Simulation summary

With PBE0, we obtain for LiAlCl4 [P21/c] a V/N of 29.8 A^3/atom.
Calculations on Sc2HfSi3O11 [Pn-3] (along: 1 0 0) with r2SCAN yield an ideal tensile strength along ⟨100⟩ of 23.5 GPa and a critical tensile strain ε_c at peak stress of 20 %.
With r²SCAN+U, we obtain for FeGaAlRhO6 [P3m1] an energy gain ΔE of the spin-spiral (SS) state vs. the lowest collinear state of 19.3 meV per magnetic atom, a magnitude of the spin-spiral wave vector q of 763 ° per nm, a real-space periodicity of the spiral magnetic order of 5 angstrom and a departure from collinearity between the closest mutually rotated neighbouring moments in the spiral of 60 degrees.
With r2SCAN, we obtain for CrVO4-type AlPO4 a ΔE_f of -2.81 eV/atom. In experiments on AlPO4 (hexagonal, P3121), the formation enthalpy is -1734 kJ/mol, or -2.995 eV/atom (298.15 K).
Calculations on Al2Ge2O7 [P-1] with r2SCAN yield a V/N of 9.1 A^3/atom. In experiments on Al2Ge2O7 (C2/c), the volume is 11.39 Å³/atom (diffraction).
Calculations on the (11-20) surface of Li2Zr2IrPtAlSn [R3m] with r2SCAN yield a surface energy γ of 1.76 J/m².
Calculations on KOsBeH7 [P-1] with r2SCAN yield a ΔE_f of -0.25 eV/atom.
With r2SCAN, we obtain for SrMo2O4 [P4/mmm] a ΔE_f of -2.31 eV/atom.
Calculations on Ti2Fe3Al [R-3m] (double counting: fixed, bands: pbesol, kelvin: 600) with PBEsol+DMFT at 600 K with a fixed double counting yield a DMFT magnetic-ion character of the band-edge states (lesser of the two edge values, 0 if there is no gap or a broad band defines it) of 0.00 %.
With HSE06, we obtain for Y2Be2[B2O6(OH)](OH)3 [P21] a calculated minimum direct band gap of 6.72 eV.
With r²SCAN+rVV10, we obtain for MgAlBO4 [Pnma] a density of 3.48 g/cm^3, a decomposition energy (negative if stable) of -16 meV/atom and a cohesive energy of 6.40 eV/atom. Experimentally, it has a density of 3.446 g/cm³ (sinhalite, calculated from X-ray cell).
With r²SCAN+rVV10, we obtain for ScHf(CN2)2N [C2] a density of 4.83 g/cm^3, a decomposition energy (negative if stable) of 32 meV/atom and a cohesive energy of 6.62 eV/atom.